Computed values

FeSi-type RuSi in P213, +1.5% biaxial strain in the (001) plane / DFT-PBE (remark: doubtful: the gap is so narrow that the bands may be crossed or inverted) / calculated direct band gap 0.298 eV [experiment: unstrained RuSi (P213): band gap 0.31 eV (activated resistivity)]
K6ZnS4 in P63mc, #186, -0.75% uniaxial deformation along [11-20] / DFT-PBEsol / average transverse strain 0.226 %